Computed values

When a substitutional Sb impurity at the Se site (site 2 of 2) in Se2Zr (space group P6_3mc) (site fraction 1/16) is calculated with rev-vdW-DF2 (remark: doubtful), the net spin magnetisation per cell is 0.446 μB and the largest on-site spin moment is 0.086 μB. When a substitutional Ir impurity at the Si site in cubic CaO3Si perovskite (space group Pm-3m) (site fraction 1/7) is calculated with PET-OMat-S (machine-learned potential), the substitution energy E_sub is 7.5 eV. We ran r²SCAN+D3(BJ) on SSe3SnTa (space group P3m1) and found that its unit-cell parameter a is 3.632 Å and its cell length c is 12.30 Å. We ran r²SCAN+SOC on Ba2Cd2Cu2S5(100) surface (space group C2/m) (film 6.6 angstroms in thickness) (remark: doubtful: it includes the strain energy of another functional's geometry) and found that its E_surf is 0.6 J/m². When PdV(110) surface (space group P4/mmm) (film 5.6 angstroms in thickness) is calculated with PBEsol, the E_surf is 2.5 J/m². We ran HSE06 on the (311) surface of RhCo3 (space group Pm-3m) (4.3 Å film) and found that its calculated energy gap is 0.0 eV. We ran PBEsol+DMFT on GaPdSc(001) surface (space group Pnma) (film 3.7 angstroms in thickness) and found that its largest local d moment surviving at long times in the paramagnet is 0.009 μB, its maximum instantaneous local moment of a d shell is 0.698 μB and its quasiparticle mass enhancement is 1.004. We ran HSE06+D3(BJ) on a sheet of BSe (space group R-3m) (1 layer) and found that its EA is 2.4 eV. When Ni5Ta(100) surface (space group C2/m) (film 3.8 angstroms in thickness) is calculated with EAM (force field), the E_surf is 2.0 J/m². When AlFe2Ti3(101) surface (space group P4/mmm) (film 5.6 angstroms in thickness) is calculated with MS0, the work function φ is 3.8 eV. We ran HSE06 on AgMo5 (space group P2/m) and found that its average DOS within approximately ±0.2 eV of the Fermi level is 0.443 states/eV per atom. When a substitutional Si impurity at the C site in CHfN2Nb3 (space group C2) (site fraction 1/5) is calculated with r2SCAN, the average DOS within approximately ±0.4 eV of the Fermi level is 0.396 states/eV per atom. We ran r2SCAN on Al4IrNiPt2 (space group Fmm2) and found that its average DOS within approximately ±0.4 eV of the Fermi level is 0.322 states/eV per atom. When tetrataenite (FeNi) is calculated with r²SCAN+rVV10, the average DOS within approximately ±0.4 eV of the Fermi level is 0.614 states/eV per atom, the spin polarisation near the Fermi level is -57.99 % and the largest on-site spin moment is 2.962 μB. As measured, FeNi (alloy, Fm-3m) has an ordered moment of 2.6 μB (for Fe, neutron diffuse scattering). We ran SCAN on Pb substituting for Si (site 8 of 8) in Si4CGe3 (space group Pmm2) (12.5% Pb) and found that its average DOS within approximately ±0.4 eV of the Fermi level is 0.122 states/eV per atom. We ran r²SCAN+rVV10 on the (110) surface of Rb2NaCrF6 (space group Fm-3m) (11.9 Å film) and found that its E_surf is 0.7 J/m².